Calculations on the (10-10) surface of ZrN (space group P63/mmc) (5.5 Å film) with DFT-r2SCAN yield a mean density of states in a window of roughly ±0.2 eV centred on EF of 0.334 states/eV per atom.

Calculations on GaS (space group R-3m) with vdW-DF-C09 yield a V/N of 22 Å³ per atom. Measurements on GaS (P63/mmc) find a volume of 21.57 Å³/atom (diffraction).

With DFT-PBE, we obtain for a neutral vacant O site (site 4 of 4) in SrCaRu2O6 (space group Amm2) (30-atom cell, μi = μi(pure element)) (remark: doubtful: it includes the strain energy of another functional's geometry) a defect formation energy of 3.3 eV.

With optB88-vdW, we obtain for MoTaS3Se (space group P3m1) (remark: doubtful) a mean density of states in a window of roughly ±0.4 eV centred on EF of 0.353 states/eV per atom.

Calculations on a neutral N vacancy (site 3 of 3) in Ti3HfCN3 (space group R3m) (under +4.5% of biaxial strain in the (0001) plane, 32-atom cell, from the pure elements) with DFT-r2SCAN yield a defect formation energy of 3.2 eV.

With DFT-PBEsol, we obtain for a neutral Zr-on-Ti antisite defect (site 2 of 2) in HfZrTi2O8 (space group P2) (24-atom cell, μi = μi(pure element)) a defect formation energy of -1.1 eV.

With PBE+D3(BJ), we obtain for Bi4S5Te (space group C2/m) a me* of 0.19 mₑ.

Calculations on the (001) surface of monoclinic ZrO2 (space group P21/c) (5.2 Å film) with MACE-MPA-0+D3(BJ) (machine-learned potential) yield a specific surface energy of 1.3 J/m². In the lab, ZrO2 (monoclinic, P21/c) shows a mean surface energy of 2.9 J/m² (surface enthalpy, hydrated surface, averaged over facets, calorimetry on nanoparticles).

With PET-OMAD-S (machine-learned potential), we obtain for lautite (CuAsS) (space group Pnma) a V/N of 19 Å³ per atom. Measurements on it find a volume of 19.35 Å³/atom (298 K, diffraction).

Calculations on neutral interstitial Cu in NbWSe3Te (space group P3m1) (24-site supercell) with DFT-r2SCAN yield a mean density of states in a window of roughly ±0.4 eV centred on EF of 0.351 states/eV per atom.

With GFN1-xTB (tight binding), we obtain for a neutral vacant Ge site (site 2 of 7) in Ge7C (space group P3m1) (32-site supercell) a mean density of states in a window of roughly ±0.4 eV centred on EF of 0.242 states/eV per atom.

Calculations on InAlPSb(11-20) (space group P3m1) (film 4.3 angstroms in thickness) with PET-MAD-S 1.6 (machine-learned potential) yield a specific surface energy of 0.4 J/m².

Calculations on Mn2SiGe(1 0 0) (space group P21) (film 4.6 angstroms in thickness) with DFT-PBEsol yield a mean density of states in a window of roughly ±0.2 eV centred on EF of 0.656 states/eV per atom, a spin polarization near the Fermi level of -12.07 % and a largest single-site spin moment (m_max) of 2.695 μB.

Calculations on a neutral Al vacancy (next to 3 As and 1 P) in Al3AsP2 (space group P3m1) (24-atom cell, from the pure elements) with DFT-PBEsol (remark: doubtful) yield a defect formation energy of 3.9 eV.

Calculations on CsLuS2(11-20) (space group R-3m) (film 8.1 angstroms in thickness) with DFT-PBE yield a specific surface energy of 0.4 J/m².

Calculations on GaAl3B2As5P (space group Cm) with HSE03 yield a theoretical band gap of 0.7 eV.

Calculations on HfTaCN(11-20) (space group R3m) (film 9.5 angstroms in thickness) with DFT-PBEsol yield a WF of 3.5 eV.

With DFT-PBEsol, we obtain for Cd-site Bi (site 2 of 3) in Cd5ZnSe6 (space group R3) (1/10 substitution) (remark: doubtful: the moment doesn't fit the electron count, so bands are partly filled on this k-mesh) a net spin magnetic moment per cell of 0.778 μB and a largest single-site spin moment (m_max) of 0.172 μB.

Calculations on MnSe(0 0 1) (space group Fm-3m) (film 12.8 angstroms in thickness) with DFT-r2SCAN yield a WF of 3.9 eV.

Calculations on LaYO3(0 1 0) (space group C2/m) (film 3.8 angstroms in thickness) with DFT-PBEsol yield a mean nearest-neighbour (NN) spacing of 2.183 Å, a z_max − z_min of the slab's atomic positions of 2.503 Å and a minimum nearest-neighbour distance of 2.094 Å.

With r2SCAN+SOC, we obtain for δ-WN a mean density of states in a window of roughly ±0.4 eV centred on EF of 0.523 states/eV per atom.

With DFT (LDA), we obtain for Cu substituting for Cd in BaCdAsF (space group P4/nmm) (1 in 8) a theoretical largest gap near EF of 0.815 eV and a theoretical HOMO-LUMO energy gap ΔEHL of 0.000 eV.

With PET-OMat-S (machine-learned potential), we obtain for Co4Si3Ge (space group Im-3m) a V/N of 11 Å³ per atom.

Calculations on YThP4 (space group Pmn21) with PET-OMat-S (machine-learned potential) yield a highest Γ-point phonon frequency of the simulation cell of 316.7 cm⁻¹.

Calculations on Li-site Cd in LiNbS3 (space group R-3) (1/6 substitution) with DFT-PBEsol yield a unit-cell edge length a of 6.142 Å, a lattice parameter c of 17.49 Å, an average nearest-neighbor distance at the 6-coordinate dopant site of 2.662 Å and a relative change in mean atomic volume of 0.827 %.

Calculations on tetragonal GdC2(1 1 0) (film 10.4 angstroms in thickness) with DFT-PBEsol (remark: not the ground state) yield a mean nearest-neighbour (NN) spacing of 1.688 Å, a z_max − z_min of the slab's atomic positions of 7.902 Å and a minimum nearest-neighbour distance of 1.291 Å.

With DFT-PBEsol, we obtain for the (110) surface of zinc-blende TiC (space group F-43m) (6.7 Å film) an IP of 3.8 eV.

With PET-OMat-S (machine-learned potential), we obtain for a neutral N vacancy (site 1 of 2) in β-Si3N4 (space group P63/m) (28-atom cell, Si-rich) a defect formation energy of 2.9 eV.

With PBEsol+D3, we obtain for MgZnO2(11-20) (space group R3m) (film 6.5 angstroms in thickness) an electron affinity (EA) of 3.5 eV.

With r2SCAN+D3(BJ), we obtain for a neutral S vacancy (site 1 of 3) in Ti2ZrS6 (space group P-3m1) (36-atom cell) (remark: doubtful: the moment doesn't fit the electron count, so bands are partly filled on this k-mesh) a net spin magnetic moment per cell of 1.144 μB and a largest single-site spin moment (m_max) of 0.164 μB.

With HSE06@PBE, we obtain for scheelite-type YAsO4 (space group I41/a) a theoretical smallest direct gap of 6.035 eV.

With DFT-PBE, we obtain for GeSi14C (space group P3m1) a mean density of states in a window of roughly ±0.4 eV centred on EF of 0.057 states/eV per atom.